| compound | space group | system | functional | remark | result | observed |
|---|---|---|---|---|---|---|
| Sc2GaN3 | P-3m1 | -0.75% biaxial strain in the (0001) plane | DFT-PBE | - | calculated band gap 0.81 eV | - |
| L12 InPt₃ | Pm-3m | - | revPBE | - | volume 17.0 Å³/atom | volume 15.86 Å³/atom (diffraction) |
| MoSeTe | P-3m1 | -1.2% biaxial strain parallel to (0001) | PBE+D3(BJ) | - | energy relative to the unstrained cell 3.947 meV/atom; mean in-plane stress, positive in tension -2.342 GPa | - |
| WCo2 | Fd-3m | - | WC | - | density of states within about 0.2 eV of the Fermi level 1.645 states/eV per atom | - |
| orthorhombic tridymite (SiO₂) | C222₁ | under uniaxial strain of -1% in the [100] direction | non-SCC DFTB (tight binding) | - | energy relative to the unstrained cell 0.196 meV/atom; uniaxial stress, positive in tension -0.445 GPa | - |
| GaBP₂ | R3m | - | DFT (LDA) | - | shear modulus (Hill average) 83.26 GPa; Young's modulus (Hill average) 201.5 GPa; elastic constant C11 218.9 GPa; elastic constant C12 54.08 GPa; elastic constant C13 52.89 GPa | - |
| WMo6C7 | Cm | - | revPBE | - | density of states within about 0.4 eV of the Fermi level 0.221 states/eV per atom | - |
| ordered In₀.₅Al₀.₅N | P3m1 | +2% biaxial strain parallel to (10-10) | PBE+D3 | - | calculated smallest direct gap 0.658 eV | In0.5Al0.5N (alloy, wurtzite, P63mc): optical gap 2.56 eV (film, sputtered on sapphire, degenerate n-type 10^20-10^21 cm-3, Burstein-Moss shifted) |
| MoAs2 | C2/m | started as C2 | DFT-PBEsol | - | density 8.203 g/cm³; mean distance to the nearest neighbour 2.535 Å; lattice constant a 9.046 Å; lattice constant b 3.279 Å; lattice constant c 7.681 Å; β of the conventional cell 119.1 ° | a = 9.064, c = 7.718 Å (monoclinic, single crystal, X-ray diffraction, on the paper's own axes) |
| Ga₆AlN₇ | C2/m | - | HSE06@PBE | - | calculated band gap 1.82 eV | - |
| Ca₂CoVO₆ | P4/mmm | - | DFT-PBEsol | - | magnetic moment 0.17 μB/atom | - |
| ZrTiNbN₃ | Imm2 | - | DFT-PBE | - | lattice constant a 3.121 Å; lattice constant b 4.432 Å; lattice constant c 9.434 Å; density 6.972 g/cm³; mean distance to the nearest neighbour 2.178 Å; shortest distance from Ti to its first shell of neighbours 2.129 Å | - |
| NbZrCN | R3m | - | SevenNet-0 (machine-learned potential) | - | formation energy -1.06 eV/atom | - |
| PdCoOSe | R3m | +1.5% uniaxial strain along [0001] | DFT-PBEsol | - | lattice constant a 3.080 Å; lattice constant c 20.07 Å; density 7.868 g/cm³; mean distance to the nearest neighbour 2.062 Å; shortest distance from Co to its first shell of neighbours 2.014 Å; longest distance from Co to its first shell of neighbours 2.248 Å | - |
| WSiO4 | F-43m | - | PET-OMat-S (machine-learned potential) | doubtful: the cell is unstable against strain in DFT | shear modulus (Hill average) 7.55 GPa; Young's modulus (Hill average) 22.11 GPa; elastic constant C11 105.4 GPa; elastic constant C12 103.3 GPa; elastic constant C44 20.48 GPa; Poisson's ratio (Hill average) 0.465 | - |
| 4H-SiC | - | +1.6% biaxial strain parallel to (11-20) | hybrid DFT (HSE06) | - | calculated band gap 2.98 eV | unstrained SiC (4H, P63mc): band gap 3.26 eV (indirect) |
| ordered SnS₁.₅Se₀.₅ | Pmc2₁ | under uniaxial strain of -1.2% in the [010] direction | PBE+D3(BJ) | - | longest distance from S to its first shell of neighbours 2.606 Å; mean transverse strain 0.332 % | - |
| ordered Ba₀.₅Ca₀.₅RuO₃ | Amm2 | - | DFT-PBE | - | volume 12.6 Å³/atom | - |
| ZnGeO2 | Cmc21 | - | SevenNet-l3i5 (machine-learned potential) | - | volume 12.2 Å³/atom | - |
| B3 MgS | - | - | AM05 | - | static dielectric constant 6.7 | MgS (rock salt, Fm-3m): static permittivity 11 |
| SnHf5N8 | R-3m | -1% biaxial strain in the (0001) plane | DFT-PBE | - | hole mass (harmonic mean over directions) 0.636 m_e; energy relative to the unstrained cell 3.403 meV/atom; mean in-plane stress, positive in tension -3.986 GPa | - |
| CsVBr3 | P63/mmc | spins alternating (0001) planes | DFT-PBE | doubtful: it includes the strain energy of another functional's geometry | energy relative to the ferromagnetic start -111.2 meV per V atom | - |
| W4SSe6Te | Cm | -2.25% biaxial strain in the (100) plane, other dimensions held | PET-OMat-S+D3(BJ) (machine-learned potential) | - | energy relative to the unstrained cell 14.98 meV/atom; mean in-plane stress, positive in tension -5.527 GPa | - |
| CuAgCr₂Ti₂S₈ | Imm2 | under uniaxial strain of +3% in the [100] direction | DFT (r2SCAN) | - | volume 18.6 Å³/atom | - |